At the r²SCAN level, SbN (R3m) shows a volume of 19.6 Å³ per atom.
According to r²SCAN, NaCaAg4 (F-43m) has a density of 6.44 g/cm³, an energy above competing phases of 2 meV/atom, a cohesive energy of 2.62 eV/atom and a states at Fermi level of 0.40 per eV per atom.
According to HSE, SrCdO2 (I41/amd) has a calculated least direct gap of 3.42 eV.
At the r2SCAN+rVV10 level, Sn4O3S (R3) shows a calculated band gap of 1.73 eV.
At the r2SCAN, from the optical spectrum level, NiAl3 (Pnma) shows a plasma energy of the free electrons of 4.94 eV.
At the r²SCAN level, ScHf2N3 (P63/mmc) shows a net moment of 0.00 μB per atom.
At the r²SCAN level, ScMnFe4 (F-43m) shows a net moment of 2.16 μB per atom.
According to r2SCAN+U, MnCrVO6 (P-421m) has a shear modulus of 113 GPa and a Young's modulus of 293 GPa.
At the phonons at Γ and the response to a field (r2SCAN+rVV10) level, CsPbSb (P63mc) (temperature: 600, bands: hse06, carriers: holes, doping: 19) shows a static permittivity, as AMSET was given it of 13.1 and a polar phonon's effective energy of 12 meV.
At the r2SCAN+rVV10 level, Cu2ZnGaSi2P3S3 (P2) shows a volume of 18.2 Å³ per atom.
According to r²SCAN, the (111) surface of WOs (Pmma) has a work function of 4.94 eV.
According to GGA-PBEsol, MgCoGe (P4/nmm) has a shear modulus of 50 GPa and a Young's modulus of 129 GPa.
At the HSE level, Li2BeSiO4 (P21/c) shows a calculated least direct gap of 7.74 eV.
According to r2SCAN+rVV10, the (010) surface plane of HfSnS3 (Cmc21) has a surface energy of 0.32 J/m².
At the AMSET without the carriers' screening of phonons (r2SCAN's bands fitted to HSE06's, with spin-orbit coupling) level, CdAs (Pbca) (temperature: 300, bands: hse06, carriers: holes, doping: 19) shows a Seebeck coefficient with 10¹⁹ holes per cm³ at 300 K by AMSET of 257 μV/K, a peak power factor with holes at 300 K by AMSET of 15.0 μW/(cm K²), a peak power factor with holes at 300 K by AMSET along the best axis of 19.8 μW/(cm K²), a ratio of the best axis's peak power factor with holes at 300 K by AMSET to the worst axis's at that doping of 1.8 and a peak figure of merit with holes at 300 K for an assumed lattice of 0.32.
At the r2SCAN+rVV10 level, NaSnBr3 (R3c) shows an energy of formation of -1.19 eV per atom.
According to r²SCAN, cubic Y2O3 has a density of 5.02 g/cm³ and a cohesive energy of 7.22 eV/atom. Experimentally, Y2O3 (Ia-3) has a density of 5.01 g/cm³ (298 K) and a cohesive energy of 7.21 eV per atom (with the zero-point motion left in, extrapolated to 0 K, from enthalpies of formation and atomisation).
At the r2SCAN+rVV10 level, the (0001) surface plane of BiSbAsTe3SI (R3m) shows a surface energy of 0.14 J/m².
At the r2SCAN+U level, CuPdO2 (I4122) (temperature: 300) (remark: without scattering by spins) shows a lattice thermal conductivity in its best direction at 300 K by the Boltzmann equation in r2SCAN+U of 61.91 W/(m K), a mean lattice thermal conductivity with one isotope of each element at 300 K by the Boltzmann equation in r2SCAN+U of 64.62 W/(m K), a lattice thermal conductivity along a at 300 K by the Boltzmann equation in r2SCAN+U of 61.91 W/(m K), a lattice thermal conductivity along b at 300 K by the Boltzmann equation in r2SCAN+U of 61.91 W/(m K) and a lattice thermal conductivity along c at 300 K by the Boltzmann equation in r2SCAN+U of 58.29 W/(m K).
According to HSE, Ag3Cu3Ta2Te8 (R3m) has a calculated least direct gap of 1.95 eV.
According to r2SCAN+rVV10, As2Te2Se (P21/c) has an energy of formation of -0.04 eV per atom.
At the r2SCAN+rVV10 level, the (102) surface plane of (NO)(BF4) (Pnma) shows a surface energy of 0.27 J/m².
According to r²SCAN, SrPtAs2 (P21/c) has a bulk modulus of 67 GPa.
According to r2SCAN+U, K3Li2Cu3Ti4O12 (C2/m) has a density of 4.13 g/cm³ and an energy above competing phases of 68 meV/atom.